compound; space group; method; bulk modulus [GPa]; measured
zirconium silicon sulfide; P4/nmm; r²SCAN; 131; bulk modulus 141 GPa (tetragonal PbFCl-type, high-pressure synchrotron XRD)